DFT results

[TPSS] HfZrWC (P-6m2), -3% uniaxial strain along [0001], other dimensions held: density of states within about 0.2 eV of the Fermi level = 0.855 states/eV per atom
[DFT-PBEsol] Ti3Ta3Al2C4 (P-3m1, #164), +0.8% biaxial strain in the (11-20) plane: density of states within about 0.4 eV of the Fermi level = 0.297 states/eV per atom
[Buckingham (force field)] rutile TiO2 (P42/mnm), +1% uniaxial strain along [001]: energy relative to the unstrained cell = 1.139 meV/atom, uniaxial stress, positive in tension = 3.599 GPa
[WC] TiVGe2 (Pmm2, #25): volume = 15 Å³/atom
[PET-MAD-S 1.6 (machine-learned potential)] B3 aluminum arsenide, at 3 GPa: volume = 22 Å³/atom; vs experiment: AlAs (F-43m) at ambient pressure: volume = 22.67 Å³/atom (diffraction)
[MACE-MPA-0 (machine-learned potential)] ordered Ta0.4Nb0.6C (C2/m, #12): bulk modulus = 354 GPa
[DFT-PBEsol] PbGe (F-43m, #216): bulk modulus = 42 GPa
[PBE+D3(BJ)] 2H-tin disulfide (P-3m1, #164): lattice constant a = 3.669 Å, lattice constant c = 5.806 Å, density = 4.484 g/cm³, mean distance to the nearest neighbour = 2.583 Å; vs experiment: a = 3.649, c = 5.902 Å (single crystal, grown by chlorine vapor transport, 730-680 C, X-ray diffraction), density = 4.5 g/cm³ (288 to 298 K)
[DFT-PBE] ordered ZnSe0.75S0.25 (Pm-3m, #221): density = 5.893 g/cm³, mean distance to the nearest neighbour = 2.654 Å, lattice constant a = 5.307 Å, mean distance from the Zn site to its 6 nearest neighbours = 2.654 Å
[DFT-HSE06] Zn5HgSe2Te4 (P3m1, #156): computed smallest direct gap = 0.522 eV
[DFT-PBEsol] Zr3N2O3 (Cmc21, #36): volume = 14 Å³/atom
[PET-OMat-S (machine-learned potential)] HfSiC2 (P3m1): formation energy = -0.1 eV/atom
[PBE+rVV10L] delta-MoN (P63mc): volume = 10 Å³/atom; vs experiment: volume = 10.01 Å³/atom (diffraction)
[DFT-PBEsol] ordered Ta0.4Nb0.6N (P-6m2, #187): density of states within about 0.2 eV of the Fermi level = 0.078 states/eV per atom
[mBJ] ordered AlP0.75As0.25 (P-4m2, #115), +2.25% biaxial strain in the (001) plane: computed smallest direct gap = 2.134 eV
[DFT (LDA)] lithium bismuthide (Fm-3m, #225), at 2 GPa: computed smallest direct gap = 1.552 eV